| Formula | Symmetry | System | Theory | Remark | Theoretical largest spacing between adjacent energy levels near the Fermi level [eV] | Theoretical E_gap (HOMO-LUMO) [eV] | experiment |
|---|---|---|---|---|---|---|---|
| TlSe-type InTe | - | Bi_In center (4-fold site), 1 in 16 | HSE06 | doubtful | 0.211 | 0.211 | undoped InTe (tetragonal TlSe-type, I4/mcm): band gap 0.4 eV (77 K, scanning tunnelling spectroscopy) |
| Cu3N | #221 | Na_Cu center, 1 in 24 | r2SCAN50 | - | 3.419 | 3.419 | undoped Cu3N (anti-ReO3, Pm-3m): optical gap 1.92 eV (UV-vis absorption) |
| Ca3STe2 | #164 | - | r2SCAN50 | - | 4.293 | 4.293 | - |
| Cs4BeP2 | R-3m | neutral Be vacancy, 28-atom cell | HSE06 | - | 0.852 | 0.774 | - |
| ordered In0.5Al0.5As0.75Sb0.25 | #156 | Bi_Sb center, 1 in 4 | DD-r2SCANH | - | 0.863 | 0.863 | - |
| stannite Cu2ZnSnS4 | - | - | N12-SX | - | 1.219 | 1.219 | - |
| SrCuInS3 | #63 | I_S center (5-fold site), 1 in 18 | HSE06 | - | 1.320 | 0.000 | - |
| Ga2Al2NP3 | #1 | neutral V_Al center (next to 2 N), 32-atom cell | HSE06 | - | 1.573 | 0.000 | - |
| SrVSi2O7 | Cmcm | - | r2SCAN+rVV10 | - | 1.975 | 1.975 | - |
| cinnabar (HgS) | - | - | r2SCANh | - | 2.286 | 2.286 | band gap 2.0 eV (α (cinnabar, hexagonal)) |
| chalcopyrite ZnSiAs2 | - | Te_Si center, 1 in 10 | HSE06 | - | 0.763 | 0.763 | undoped ZnSiAs2 (I-42d): band gap 1.7 eV |
| Cu2HgSiSe4 | #31 | - | HSE06 | - | 1.063 | 1.063 | - |
| ordered W0.5Mo0.5S1.5Se0.5 | #26 | Cl_S center (site 3 of 3), 1 in 12 | HSE06+D3(BJ) | - | 0.947 | 0.000 | - |
| Zr2Sn3S5Se5 | #156 | neutral V_Zr center (next to 6 S), 45-atom cell | HSE06+D3(BJ) | - | 0.777 | 0.777 | - |
| InPS2Se2 | #1 | - | HSE06 | - | 2.902 | 2.902 | - |
| tolovkite (IrSbS) | - | - | r2SCAN+D3(BJ)-ATM | - | 1.715 | 1.715 | - |